First-principles data

Formula  Symmetry  Case  Theory  Result  experimental value
PbGeSi14  P-42m  -  GFN1-xTB (tight binding)  elastic constant C44 48.06 GPa  -
Al₄SbAs₂P  P4̄2m, #111  -  GFN1-xTB (tight binding)  elastic constant C44 33.47 GPa; Poisson's ratio (Hill average) 0.354; Vickers hardness (empirical estimate) 3.433 GPa; longitudinal speed of sound in a polycrystal 5.140 km/s; transverse speed of sound in a polycrystal 2.443 km/s; elastic Debye temperature 290.4 K  -
face-centered cubic Ag  -  -  DFT-r2SCAN  elastic constant C44 45.83 GPa; Poisson's ratio (Hill average) 0.369; longitudinal speed of sound in a polycrystal 3.739 km/s; transverse speed of sound in a polycrystal 1.702 km/s; elastic Debye temperature 220.8 K  C44 = 46.12 GPa (fcc, single crystal, 300 K), Poisson's ratio = 0.367 (isotropic), longitudinal speed of sound = 3.6 km/s (approximate), transverse speed of sound = 1590 m/s, or 1.59 km/s (from measured elastic properties), Debye temperature = 225 K (fcc)
Sn₂RbAsBr₂  P6̄m2, #187  fixed RbPb₂AsBr₂ cell  DFT-r2SCAN  elastic constant C44 14.06 GPa; Poisson's ratio (Hill average) 0.312; longitudinal speed of sound in a polycrystal 2.941 km/s; transverse speed of sound in a polycrystal 1.538 km/s; elastic Debye temperature 158.6 K  -
hafnium titanium tantalum nitride HfTi₂TaN₄  P3m1, #156  -  PET-OMAD-S (machine-learned potential)  elastic constant C44 117.8 GPa; Poisson's ratio (Hill average) 0.266; longitudinal speed of sound in a polycrystal 6.598 km/s; transverse speed of sound in a polycrystal 3.723 km/s; elastic Debye temperature 570.5 K  -
gold bromide AuBr  Fm3̄m, #225  -  optB88-vdW  elastic constant C44 4.07 GPa; Poisson's ratio (Hill average) 0.448; longitudinal speed of sound in a polycrystal 2.569 km/s; transverse speed of sound in a polycrystal 0.788 km/s; elastic Debye temperature 91.74 K  -
vanadium indium oxide VIn₃O₆  R3, #146  -  PET-OMat-S (machine-learned potential)  elastic constant C44 57.94 GPa; Poisson's ratio (Hill average) 0.336; longitudinal speed of sound in a polycrystal 6.073 km/s; transverse speed of sound in a polycrystal 3.018 km/s; elastic Debye temperature 433.2 K  -
Pt2NCl  P-4m2  -  DFT (LDA)  elastic constant C44 2.24 GPa; Poisson's ratio (Hill average) 0.451; longitudinal speed of sound in a polycrystal 3.870 km/s; transverse speed of sound in a polycrystal 1.160 km/s; elastic Debye temperature 160.8 K  -
Hg₂SSe  R3̄m, #166  -  PET-MAD-S 1.6 (machine-learned potential)  elastic constant C44 13.43 GPa; Poisson's ratio (Hill average) 0.392; longitudinal speed of sound in a polycrystal 3.011 km/s; transverse speed of sound in a polycrystal 1.271 km/s; elastic Debye temperature 151.5 K  -
intermetallic LiCdAuSn  F4̄3m, #216  -  DFT-PBEsol  elastic constant C44 30.55 GPa; Poisson's ratio (Hill average) 0.429  -
niobium phosphide NbP  I4₁md, #109  -  DFT-r2SCAN  elastic constant C44 100.8 GPa; Poisson's ratio (Hill average) 0.255; longitudinal speed of sound in a polycrystal 7.356 km/s; transverse speed of sound in a polycrystal 4.217 km/s; elastic Debye temperature 553.8 K  C44 = 109 GPa (tetragonal non-centrosymmetric, single crystal, 77 K, ultrasound pulse-echo)
In2GaAlS6  R3  -  SevenNet-l3i5 (machine-learned potential)  elastic constant C44 16.45 GPa; Poisson's ratio (Hill average) 0.361; longitudinal speed of sound in a polycrystal 5.213 km/s; transverse speed of sound in a polycrystal 2.430 km/s; elastic Debye temperature 297.6 K  -
SnHf₂SiO₈  I4̄m2, #119  -  MACE-MPA-0+D3(BJ) (machine-learned potential)  elastic constant C44 36.59 GPa; Poisson's ratio (Hill average) 0.372; longitudinal speed of sound in a polycrystal 6.261 km/s; transverse speed of sound in a polycrystal 2.829 km/s; elastic Debye temperature 413.6 K  -
lutetium zinc tin carbide Lu₆ZnSnC₂  P4/mmm, #123  -  PET-MAD-S 1.6 (machine-learned potential)  elastic constant C44 64.92 GPa  -
Ga₃PAs₂  P3m1, #156  -  PET-MAD-S 1.6 (machine-learned potential)  elastic constant C44 37.94 GPa; Poisson's ratio (Hill average) 0.237; Vickers hardness (empirical estimate) 6.505 GPa; longitudinal speed of sound in a polycrystal 5.036 km/s; transverse speed of sound in a polycrystal 2.958 km/s; elastic Debye temperature 348.8 K  -
intermetallic Cr₃MnGaIn  P4mm, #99  -  PET-OMat-S (machine-learned potential)  elastic constant C44 93.18 GPa  -
platinum cobalt silicide PtCo₃Si₄  R3, #146  -  GFN1-xTB (tight binding)  elastic constant C44 57.01 GPa; Poisson's ratio (Hill average) 0.346; longitudinal speed of sound in a polycrystal 5.152 km/s; transverse speed of sound in a polycrystal 2.498 km/s; elastic Debye temperature 359.4 K  -
K2TlIn  F-43m  -  PBE+D3(BJ)  elastic constant C44 11.53 GPa; Poisson's ratio (Hill average) 0.250; longitudinal speed of sound in a polycrystal 2.390 km/s; transverse speed of sound in a polycrystal 1.380 km/s; elastic Debye temperature 143.8 K  -
InBN₂  P4̄m2, #115  -  PET-OMAD-S (machine-learned potential)  elastic constant C44 129.8 GPa; Poisson's ratio (Hill average) 0.266; longitudinal speed of sound in a polycrystal 7.604 km/s; transverse speed of sound in a polycrystal 4.297 km/s; elastic Debye temperature 662.0 K  -
Cd₂SSe  P3m1, #156  -  PET-OMat-S (machine-learned potential)  elastic constant C44 14.25 GPa; Poisson's ratio (Hill average) 0.351; longitudinal speed of sound in a polycrystal 3.748 km/s; transverse speed of sound in a polycrystal 1.796 km/s; elastic Debye temperature 198.0 K  -
Zr4GeAlC2  P-6m2  -  SevenNet-0 (machine-learned potential)  elastic constant C44 51.04 GPa  -
nickel silicide Ni₇Si₄  P6̄m2, #187  -  PET-OMat-S (machine-learned potential)  elastic constant C44 45.65 GPa; Poisson's ratio (Hill average) 0.359; longitudinal speed of sound in a polycrystal 6.267 km/s; transverse speed of sound in a polycrystal 2.939 km/s; elastic Debye temperature 436.5 K  -
MoSeTe  P63mc  -  PET-OMat-S+D3(BJ) (machine-learned potential)  elastic constant C44 21.80 GPa; Poisson's ratio (Hill average) 0.216  -
copper aluminum telluride CuAlTe₂  R3̄m, #166  -  SevenNet-l3i5 (machine-learned potential)  elastic constant C44 14.77 GPa; Poisson's ratio (Hill average) 0.332; longitudinal speed of sound in a polycrystal 3.723 km/s; transverse speed of sound in a polycrystal 1.867 km/s; elastic Debye temperature 221.1 K  CuAlTe2 (chalcopyrite, I-42d): Debye temperature = 303 K